ordered Ga0.5Al0.5As0.5Sb0.5 in R3m, No. 160, strained +4.5% in shear between [11-20] and [0001]; PET-OMat-S (machine-learned potential) (remark: without LO-TO splitting); highest phonon wavenumber at q = 0 (without LO–TO splitting) 351 cm^-1
WNb2 in P-1, No. 2; MACE-MPA-0 (machine-learned potential) (remark: without LO-TO splitting); highest phonon wavenumber at q = 0 (without LO–TO splitting) 233 cm^-1
ZnS in P63mc; PBEsol (remark: without LO-TO splitting); highest phonon wavenumber at q = 0 (without LO–TO splitting) 339 cm^-1 [expt.: ZnS (F-43m): highest zone-centre phonon = 277 cm⁻¹ (Raman scattering at room temperature)]
ordered Sr0.8Ca0.2S in I4/mmm, No. 139; r²SCAN (remark: without LO-TO splitting); highest phonon wavenumber at q = 0 (without LO–TO splitting) 294 cm^-1
Ta2Co3Cu in R-3m, No. 166, strained +2.25% in shear between [0001] and [1-100]; EAM (force field) (remark: without LO-TO splitting); highest phonon wavenumber at q = 0 (without LO–TO splitting) 415 cm^-1
gamma-Y2Si2O7; r²SCAN (remark: without LO-TO splitting); highest phonon wavenumber at q = 0 (without LO–TO splitting) 1126 cm^-1
TiS2 in P4_2/mnm, No. 136; GFN1-xTB (tight binding) (remark: doubtful: it relaxed to a cell whose proportions differ from the given one's by over 8%; without LO-TO splitting); highest phonon wavenumber at q = 0 (without LO–TO splitting) 376 cm^-1
MgHgZnSe3 in P3m1, -1% biaxial strain in the (11-20) plane; PBEsol (remark: without LO-TO splitting); highest phonon wavenumber at q = 0 (without LO–TO splitting) 294 cm^-1
BaHgAsH in P4/nmm; r²SCAN (remark: without LO-TO splitting); highest phonon wavenumber at q = 0 (without LO–TO splitting) 772 cm^-1
α-cristobalite SiO2 in P41212, +2% biaxial strain in the (100) plane; PBEsol (remark: without LO-TO splitting); highest phonon wavenumber at q = 0 (without LO–TO splitting) 1202 cm^-1 [expt.: unstrained SiO2 (P41212): highest zone-centre phonon = 1196 cm⁻¹ (powder, infrared spectroscopy)]
Pb6ZnSe7 in I4/mmm, No. 139; r²SCAN (remark: without LO-TO splitting); highest phonon wavenumber at q = 0 (without LO–TO splitting) 223 cm^-1
LiIBr2 in P6_3/mmc, No. 194; LDA (remark: without LO-TO splitting); highest phonon wavenumber at q = 0 (without LO–TO splitting) 288 cm^-1
Nb5Zn in P-62m, No. 189, in the Zr5Zn lattice; PET-OMAD-S (machine-learned potential) (remark: without LO-TO splitting); highest phonon wavenumber at q = 0 (without LO–TO splitting) 127 cm^-1
SiSTe in R-3m, No. 166, (0001) plane strained biaxially by +1.5%; rev-vdW-DF2 (remark: without LO-TO splitting); highest phonon wavenumber at q = 0 (without LO–TO splitting) 406 cm^-1
Sr2AgGa in P4/mmm, No. 123; PBEsol (remark: without LO-TO splitting); highest phonon wavenumber at q = 0 (without LO–TO splitting) 119 cm^-1
CaMgIn in I4/mmm; PBEsol (remark: without LO-TO splitting); highest phonon wavenumber at q = 0 (without LO–TO splitting) 239 cm^-1
HfPdAl2 in P4/mmm, No. 123, in the HfPdGa2 lattice; N12 (remark: without LO-TO splitting); highest phonon wavenumber at q = 0 (without LO–TO splitting) 368 cm^-1
In2SnBi2 in C2/m, No. 12, (100) plane strained biaxially by +1%; PET-MAD-S 1.6 (machine-learned potential) (remark: doubtful: it relaxed to a cell whose proportions differ from the given one's by over 8%; without LO-TO splitting); highest phonon wavenumber at q = 0 (without LO–TO splitting) 138 cm^-1
CsKHfF6 in P312, No. 149; PBEsol (remark: doubtful: two programs disagree under PBEsol; without LO-TO splitting); highest phonon wavenumber at q = 0 (without LO–TO splitting) 569 cm^-1
CaZnGa2Al in I-4m2, No. 119, (001) plane strained biaxially by -1.5%; PET-OMAD-S (machine-learned potential) (remark: without LO-TO splitting); highest phonon wavenumber at q = 0 (without LO–TO splitting) 271 cm^-1
BaAu3Ag2 in P6/mmm, No. 191; HSE06 (remark: without LO-TO splitting); highest phonon wavenumber at q = 0 (without LO–TO splitting) 159 cm^-1
LaAu2Sn2 in I4/mmm, No. 139; HSE06 (remark: without LO-TO splitting); highest phonon wavenumber at q = 0 (without LO–TO splitting) 197 cm^-1
Fe3Zn in Pm-3m; optB86b-vdW (remark: without LO-TO splitting); highest phonon wavenumber at q = 0 (without LO–TO splitting) 296 cm^-1
ZrPtNi4 in F-43m; r²SCAN (remark: without LO-TO splitting); highest phonon wavenumber at q = 0 (without LO–TO splitting) 376 cm^-1